According to DFT (LDA), rhombohedral InAgTe2 in R3m has a bulk modulus of 48 GPa. In the lab, InAgTe2 (I-42d) shows a bulk modulus of 34.01 GPa (powder).
At the DFT-PBEsol level, monoclinic WP4 in C2/m shows a bulk modulus of 154 GPa.
According to PET-OMAD-S (machine-learned potential), tetragonal Ag2MgSiS4 in P-42m has a bulk modulus of 64 GPa.
According to DFT-PBEsol, orthorhombic Pt4IrCo5Gd2 in Immm has a bulk modulus of 175 GPa.
At the PET-MAD-S 1.6 (machine-learned potential) level, rhombohedral ZnCuPdCa in R3m shows a bulk modulus of 58 GPa.
According to MACE-MPA-0 (machine-learned potential), tetragonal Mn2TbB2 in I4/mmm (remark: not the ground state) has a bulk modulus of 120 GPa.
According to DFT-PBEsol, tetragonal MgCr4 in I4/m has a bulk modulus of 189 GPa.
According to DFT-HSE06, trigonal BiTaBaO6 in P312 has a bulk modulus of 84 GPa.
According to SevenNet-0 (machine-learned potential), tetragonal Ni4Fe in I4/m has a bulk modulus of 176 GPa.
At the rVV10 level, PdPtTe2O6 in P-1 shows a bulk modulus of 44 GPa.
At the DFT-PBEsol level, orthorhombic CdCa2O3 in Immm shows a bulk modulus of 123 GPa.
According to DFT-PBEsol, orthorhombic Zn3S2Te in Imm2 has a bulk modulus of 67 GPa.
According to DFT-PBEsol, trigonal Mo2W2TaC5 in P3m1 has a bulk modulus of 371 GPa.
According to MACE-MPA-0 (machine-learned potential), tetragonal Sn4PtPd in P4/mmm has a bulk modulus of 78 GPa.
According to DFT-r2SCAN, tetragonal WBa2O4 in I4/mmm has a bulk modulus of 136 GPa.
At the MACE-MPA-0 (machine-learned potential) level, monoclinic SnCu4SiS6 in Cm shows a bulk modulus of 65 GPa.
According to MACE-MPA-0+D3(BJ) (machine-learned potential), monoclinic Zn2CdMgSeS3 in Cm has a bulk modulus of 65 GPa.
According to PET-OMAD-S (machine-learned potential), tetragonal AuRu2Ti3 in P4/mmm has a bulk modulus of 178 GPa.
According to rVV10, OsHBr6 in C2/m has a bulk modulus of 17 GPa.
At the EAM (force field) level, orthorhombic Ni2Pt3Co3 in Fmmm shows a bulk modulus of 208 GPa.
According to DFT (LDA), hexagonal Ba2Li2PAs in P-6m2 has a bulk modulus of 44 GPa.
According to DFT-PBEsol, trigonal Zn3Cd2MgO6 in P3m1 has a bulk modulus of 121 GPa.
According to SevenNet-0 (machine-learned potential), tetragonal AuNiPdTi in I-4m2 has a bulk modulus of 167 GPa.
According to DFT-PBEsol, tetragonal GaZr5 in P4/mmm has a bulk modulus of 103 GPa.
At the PET-OMAD-S (machine-learned potential) level, rhombohedral Al2ZnCa in R-3m shows a bulk modulus of 45 GPa.
At the DFT-PBEsol level, Ni3Zn3Si in R-3m shows a bulk modulus of 157 GPa.
According to DFT-PBEsol, rhombohedral BiLi2K in R-3m has a bulk modulus of 15 GPa.
At the PET-OMAD-S (machine-learned potential) level, Y4Cu2LiAgC2 in I4/mmm shows a bulk modulus of 86 GPa.
At the PET-MAD-S 1.6 (machine-learned potential) level, monoclinic Zn3HgTeSe3 in Pm shows a bulk modulus of 53 GPa.
According to Stillinger-Weber (force field), trigonal Zn4HgCdSe6 in P3m1 has a bulk modulus of 62 GPa.
According to MACE-MPA-0 (machine-learned potential), rhombohedral In5As2Sb3 in R3m has a bulk modulus of 44 GPa.
At the DFT-PBEsol level, orthorhombic ZnCdMg in Imma shows a bulk modulus of 62 GPa.